formula	space group	system	theory	remark	result	experiment
CuAu-ordered CuInS2	-	Bi replacing S (BiS), 1 out of 16	HISS	-	calculated width of the largest electronic gap close to EF 0.968 eV; calculated energy gap between occupied and unoccupied states 0.968 eV; total spin moment per cell 1 Bohr magnetons; maximum atom-resolved spin moment 0.256 Bohr magnetons	undoped CuInS2 (I-42d): band gap 1.5 eV (optical absorption and thermoreflectance)
LaTaN2O	Pmc2_1	P replacing N (PN) (6-fold site), 1 out of 16	GGA-PBEsol	-	calculated width of the largest electronic gap close to EF 0.873 eV; calculated energy gap between occupied and unoccupied states 0.873 eV	undoped LaTaN2O (perovskite): optical gap 2.0 eV (powder, 298 K, diffuse reflectance onset)
Zn5Se3Te2	R3m	-	M05	-	calculated width of the largest electronic gap close to EF 2.335 eV; calculated energy gap between occupied and unoccupied states 2.335 eV	-
Ag2CdSiSe2Te2	C2	Ga substituting for Si, 1 in 4	GGA-PBEsol	-	calculated width of the largest electronic gap close to EF 0.303 eV; calculated energy gap between occupied and unoccupied states 0.000 eV	-
Mn4SnO8	C2/m	neutral O vacancy defect (VO) (site 2 of 3), 26-atom supercell	r²SCAN	not the ground state; doubtful: the cell, or its vacuum, may be too small for this result	calculated width of the largest electronic gap close to EF 0.802 eV; calculated energy gap between occupied and unoccupied states 0.802 eV	-
ZnAl2O4 spinel	Fd-3m	-	DD-RSH-CAM	-	calculated width of the largest electronic gap close to EF 8.091 eV; calculated energy gap between occupied and unoccupied states 8.091 eV	-
In2PAs	Cc	neutral As-on-P antisite defect (AsP) (site 2 of 2), 32-atom supercell	sX-LDA	-	calculated width of the largest electronic gap close to EF 0.427 eV; calculated energy gap between occupied and unoccupied states 0.427 eV	-
W4STe7	Cm	Bi replacing Te (BiTe) (site 2 of 7), 1 out of 14	mTASK	-	calculated width of the largest electronic gap close to EF 0.778 eV; calculated energy gap between occupied and unoccupied states 0.000 eV	-
Ra2ScSbO6	Fm-3m	Se substituting for O, 16.7% Se	HSE06	-	calculated width of the largest electronic gap close to EF 2.172 eV; calculated energy gap between occupied and unoccupied states 2.172 eV	-
KNbO3	P4mm	Ru substituting for Nb, 1 in 8	HSE06	-	calculated width of the largest electronic gap close to EF 2.072 eV; calculated energy gap between occupied and unoccupied states 2.072 eV; total spin moment per cell 3 Bohr magnetons; maximum atom-resolved spin moment 1.983 Bohr magnetons	-
Pb5SnSSe5	P1	Bi replacing Pb (BiPb) (site 4 of 5), 1 out of 15	HSE06	-	calculated width of the largest electronic gap close to EF 0.453 eV; calculated energy gap between occupied and unoccupied states 0.000 eV	-
Ag4Br3I	I-42m	-	r2SCANh	-	calculated width of the largest electronic gap close to EF 2.255 eV; calculated energy gap between occupied and unoccupied states 2.255 eV	AgBr0.75I0.25 (alloy, Fm-3m): band gap 2.45 eV (4.2 K, analysis of the indirect optical absorption edge)
cubic CsYbBr3	Pm-3m	Cl substituting for Br, 1 in 24	DD-r2SCANH	4f levels left out	calculated width of the largest electronic gap close to EF 6.915 eV; calculated energy gap between occupied and unoccupied states 6.915 eV	-
andalusite (Al2SiO5)	-	-	HSE06	-	calculated width of the largest electronic gap close to EF 6.855 eV; calculated energy gap between occupied and unoccupied states 6.855 eV	band gap 9.2 eV (andalusite, 300 K, normal-incidence specular reflectance)
Cd2SeTe	I-42d	-	GGA-PBEsol	-	calculated width of the largest electronic gap close to EF 0.498 eV; calculated energy gap between occupied and unoccupied states 0.498 eV	-
SrTaNO2	I4cm	-	HSE06	-	calculated width of the largest electronic gap close to EF 2.771 eV; calculated energy gap between occupied and unoccupied states 2.771 eV	SrTaNO2 (alloy, I4/mcm): band gap 2.2 eV
Sn2TeSe6	-	neutral Te-on-Sn antisite in a sheet, 27-atom cell	r2SCAN+D3(BJ)	-	calculated width of the largest electronic gap close to EF 0.816 eV; calculated energy gap between occupied and unoccupied states 0.816 eV	-
TiO2-II	-	-	HSE06	-	calculated width of the largest electronic gap close to EF 4.221 eV; calculated energy gap between occupied and unoccupied states 4.221 eV	TiO2 (Pbcn): band gap 3.18 eV (powder, nanostructure, valence-loss EELS and UV-VIS diffuse reflectance)
KTl2TaSe4	I-42m	-	r²SCAN	-	calculated width of the largest electronic gap close to EF 2.522 eV; calculated energy gap between occupied and unoccupied states 2.522 eV	-
CdZrF6	Fm-3m	neutral F interstitial, 32-atom cell	HSE06	doubtful: the cells may be in different spin or electronic states, so their differences needn't come from the stated change	calculated width of the largest electronic gap close to EF 5.382 eV; calculated energy gap between occupied and unoccupied states 2.851 eV	-
Au3NbTe4	P-43m	Bi replacing Te (BiTe), 1 out of 16	HSE06	-	calculated width of the largest electronic gap close to EF 1.336 eV; calculated energy gap between occupied and unoccupied states 0.000 eV	-
delafossite CuInO2	-	-	HISS	-	calculated width of the largest electronic gap close to EF 2.675 eV; calculated energy gap between occupied and unoccupied states 2.675 eV	-
Mg2InSbN4	Pmn21	As substituting for Sb, 1 in 4	r2SCAN+D3(BJ)	-	calculated width of the largest electronic gap close to EF 1.747 eV; calculated energy gap between occupied and unoccupied states 1.747 eV	-
BaLa2Te4	Cmcm	As replacing Te (AsTe) (next to 2 Ba and 2 La), 1 out of 16	HSE06	-	calculated width of the largest electronic gap close to EF 0.878 eV; calculated energy gap between occupied and unoccupied states 0.878 eV; total spin moment per cell 1 Bohr magnetons; maximum atom-resolved spin moment 0.576 Bohr magnetons	-